Computed values

formula, symmetry, case, theory, remark, top optical phonon [cm-1], observed
TiNbVW, No. 216, under biaxial strain of +0.75% in the (001) plane, PET-OMAD-S (machine-learned potential), without LO-TO splitting, 260, -
Cu2Co2PtNi, No. 123, under biaxial strain of -0.5% in the (001) plane, SevenNet-l3i5 (machine-learned potential), without LO-TO splitting, 305, -
Ag3SO4F, No. 215, pressurized to 8 GPa, PBEsol, without LO-TO splitting, 1060, -
Zr2FeGe, P21/m, -, PBEsol, without LO-TO splitting, 249, -
Cs2TlCl3, No. 71, -, HSE06, without LO-TO splitting, 122, -
BaSrAg4Ge2Si2, Amm2, +3% biaxial strain in the (001) plane, SevenNet-l3i5 (machine-learned potential), without LO-TO splitting, 321, -
Zr2Al, No. 140, "+4.5% strain along [100], no Poisson relaxation", HSE06, without LO-TO splitting, 360, -
GaInNAs, No. 31, -, PET-MAD-S 1.6 (machine-learned potential), without LO-TO splitting, 565, -
VCr2, No. 227, -, LDA, without LO-TO splitting, 493, -
YRhAu2, I4/mmm, -, PBEsol, without LO-TO splitting, 191, -
AuCu I, -, [001] axis strained uniaxially by -2.4%, PET-OMat-S (machine-learned potential), without LO-TO splitting, 188, -
TiSn, No. 194, -, vdW-DF-C09, without LO-TO splitting, 267, -
Cu5Sn2, No. 123, -, PBEsol, without LO-TO splitting, 211, -
Sr2TeI2, No. 164, under biaxial strain of +1% in the (0001) plane, r2SCAN+D3(BJ), without LO-TO splitting, 150, -
TaTiMo2, C2/m, -, PBEsol, without LO-TO splitting, 256, -
CaMg, Pm-3m, -, r2SCAN, without LO-TO splitting, 209, -
MoS3 (molybdenum trisulfide), No. 62, -, r2SCAN+rVV10, without LO-TO splitting, 555, -
ScTiZr6Cu4, I4mm, +2.4% biaxial strain in the (001) plane, PBEsol, without LO-TO splitting, 246, -
ordered ZnS0.5Te0.5, No. 160, -, PBEsol, without LO-TO splitting, 323, -
Ba3Lu4O9, No. 146, -, PBEsol, without LO-TO splitting, 670, -
SrO2 (strontium peroxide), No. 63, under biaxial strain of -1% in the (001) plane, PBEsol, without LO-TO splitting, 909, "unstrained SrO2 (I4/mmm): highest zone-centre phonon 865 cm⁻¹ (powder, Raman)"
Ag2HgSiS2Se2, No. 42, -, WC, without LO-TO splitting, 466, -
PtNi2Ga, No. 123, -, HISS, doubtful: it relaxed to a cell whose proportions differ from the given one's by over 8%; without LO-TO splitting, 235, -
HfIrPtNi, No. 47, -, HSE06, without LO-TO splitting, 212, -
KDyTe2, No. 166, -, PBEsol, without LO-TO splitting, 137, -
Sn2O3, P21/c, -, PBEsol, without LO-TO splitting, 628, -
FeRhF6, No. 148, -, r2SCAN, without LO-TO splitting, 590, -
Zn2As2O7 (zinc pyroarsenate), No. 15, -, PBEsol, without LO-TO splitting, 918, -
Ga3Al2N4P, Cm, +1% biaxial strain in the (010) plane, r2SCAN, without LO-TO splitting, 679, -
MgHfPd2, No. 225, +3% biaxial (111) strain at constant perpendicular cell length, PBEsol, without LO-TO splitting, 255, -
ordered Sr0.8Ca0.2Te, No. 139, -, PET-OMat-S (machine-learned potential), without LO-TO splitting, 166, -
ordered Cd0.6Zn0.4Te, No. 160, [11-20] axis strained uniaxially by +3%, PBEsol, without LO-TO splitting, 185, -